## Ba2ZrPbO6 (space group Fm-3m, cubic)
PBE results
calculated lowest direct band-gap energy E_dir: 2.497 eV

## Ta3W2Pt5 (space group P4/mmm, tetragonal), -1.5% biaxial strain in the (001) plane
PBE+rVV10L results
average volume per atom: 16 Å^3/atom

## MnHg3 (space group P4/mmm)
LAK results
remark: doubtful: it includes the strain energy of another functional's geometry
formation energy per atom: 0.5 eV atom⁻¹

## PtLiSi (space group F-43m)
rVV10 results
density of states within about 0.2 eV of the Fermi energy: 0.444 states/eV per atom
average band velocity magnitude at EF: 8.221 10⁵ m/s

## TaMo5 (space group Cmmm, orthorhombic), +2% biaxial strain in the (001) plane, other dimensions held
PBE results
mean in-plane stress (negative in compression): 10.79 GPa

## LiPbTiH6 (space group F-43m, cubic)
PBE results
lowest q = 0 optical phonon frequency ν_opt (minus sign if imaginary): -414.4 cm^-1

## RbSr2AsI2 (space group P-6m2, hexagonal)
PET-MAD-S 1.6 (machine-learned potential) results
G_Hill: 9.77 GPa
aggregate Young's modulus Y (VRH): 25.60 GPa
elastic stiffness coefficient c11: 31.95 GPa
elastic stiffness coefficient c12: 19.98 GPa
elastic stiffness coefficient c13: 13.87 GPa
elastic stiffness coefficient c33: 42.52 GPa

## tetragonal perovskite PbTiO3, +1.5% uniaxial strain along [100]
PBE results
total energy per atom referenced to zero strain: 1.131 meV atom⁻¹
uniaxial stress σ (positive in tension): 1.730 GPa

## W2CrO9 (space group Cmmm)
PET-MAD-S 1.6 (machine-learned potential) results
remark: without LO-TO splitting
highest phonon wavenumber at q = 0 (without LO–TO splitting): 921 cm^-1

## PbO, two-dimensional structure, +2.4% uniaxial strain in its plane, at right angles to a shortest lattice vector
PBE results
direction-averaged hole mass mh (harmonic mean): 2.764 m_e
total energy per atom referenced to zero strain: 0.493 meV atom⁻¹
uniaxial membrane stress (negative in compression): 0.314 N/m

## LaScO3 (space group R-3c, rhombohedral)
HSE06 results
calculated lowest direct band-gap energy E_dir: 5.778 eV
experiment: LaScO3 (Pnma): band gap = 6.0 eV (onset of optical conductivity)

## ScTaCl8 (space group P2, monoclinic)
PBE+D3(BJ) results
remark: doubtful
b lattice parameter: 7.271 Å

## MnFe2Ni3 (space group Pmmm, orthorhombic), -1.2% biaxial strain in the (100) plane
PBEsol results
density of states within about 0.2 eV of the Fermi energy: 1.087 states/eV per atom
degree of spin polarisation around EF: 27.44 %
largest local magnetic moment (spin contribution): 2.380 μB
total energy per atom referenced to zero strain: 3.670 meV atom⁻¹
mean in-plane stress (negative in compression): -4.966 GPa

## ordered In0.75Ga0.25Te0.5Se0.5 (space group F222, orthorhombic)
PBE results
cell length a: 7.032 Å
b lattice parameter: 11.65 Å
lattice constant c: 11.76 Å
D_calc: 5.702 g/cc
mean nearest-neighbour (NN) spacing: 2.907 Å
minimum first-shell distance around Te: 2.839 Å

## Rb6ClBr5 (space group C2/m, monoclinic)
PBEsol results
average volume per atom: 33 Å^3/atom

## SrTiO3 (space group P63/mmc, hexagonal)
PBEsol results
average volume per atom: 12 Å^3/atom
experiment: SrTiO3 (Pm-3m): volume = 11.85 Å³/atom (diffraction)

## Fe2Co3Ni3 (space group P4mm, tetragonal)
PBEsol results
total magnetic moment per atom: 1.5 Bohr magnetons per atom

## Zr2OsCu (space group P4/mmm), -0.8% uniaxial strain along [110]
PBE results
cell length a: 3.251 Å
lattice constant c: 6.662 Å
D_calc: 10.29 g/cc
mean nearest-neighbour (NN) spacing: 2.826 Å
minimum first-shell distance around Cu: 2.836 Å
distance from copper to the furthest atom in its first coordination sphere: 2.855 Å

## Pt3Zn3Bi2 (space group Pmm2, orthorhombic)
PBEsol results
density of states within about 0.2 eV of the Fermi energy: 0.402 states/eV per atom

## ordered W0.5Mo0.5Se2 (space group P-6m2, hexagonal), +4.5% biaxial strain in the (0001) plane
PBE+D3(BJ) results
total energy per atom referenced to zero strain: 51.32 meV atom⁻¹
mean in-plane stress (negative in compression): 8.691 GPa

## AlB3N4 (space group P3m1, trigonal), +2% biaxial strain in the (11-20) plane, other dimensions held
GFN1-xTB (tight binding) results
calculated lowest direct band-gap energy E_dir: 0.799 eV

## TaSTe (space group P-6m2, hexagonal)
r²SCAN+rVV10 results
remark: doubtful: it includes the strain energy of another functional's geometry
formation energy per atom: -0.7 eV atom⁻¹

## ScNbO4 (space group P-4m2, tetragonal)
MS2 results
calculated lowest direct band-gap energy E_dir: 2.253 eV
experiment: ScNbO4 (monoclinic wolframite-type, P2/c): band gap = 4.8 eV (powder, UV-vis diffuse reflectance)

## In2PAs (space group Pmn21), +1% uniaxial strain along [100]
GFN1-xTB (tight binding) results
average volume per atom: 27 Å^3/atom